First-principles data

crystal, symmetry, expt., functional, volume [Å³ per atom]
RbSrTaS₄, "P2₁/m, no. 11", -, r2SCAN+rVV10, 29.3
Pr₃CoGe₂, "Pnma, no. 62", -, r2SCAN, 25.3
HgNp(PO4)2, C2/m, -, r2SCAN+U, 15.7
K3Na(SeO3)2, P-3m1, -, r2SCAN, 17.5
Ti₈Pt₃Ag, "P4/mmm, no. 123", -, r2SCAN, 16.2
W₃CrB₄, "Amm2, no. 38", -, r2SCAN, 10.0
GeO2, C2221, GeO2 (P42/mnm): volume 9.22 Å³/atom (diffraction), r2SCAN, 16.2
Y4SiI5, C2/m, -, r2SCAN+rVV10, 33.2
MgZrAl₂, "P4/mmm, no. 123", -, r2SCAN, 18.3
CaPd₆Ag₆, "Immm, no. 71", -, r2SCAN, 17.5
La₂Au₃Ga₆, "P6̄2m, no. 189", -, r2SCAN, 21.0
FeRu₃O₆, "Cmmm, no. 65", -, r2SCAN+U, 11.1
RbAgSeCl₆, "P312, no. 149", -, r2SCAN+rVV10, 30.3
CsBeInI4, P21/m, -, r2SCAN+rVV10, 39.0
Mg₂GaSi, "Amm2, no. 38", -, r2SCAN, 19.2
Mo2N, P63/mmc, Mo2N (I41/amd): volume 11.76 Å³/atom (diffraction), r2SCAN, 12.0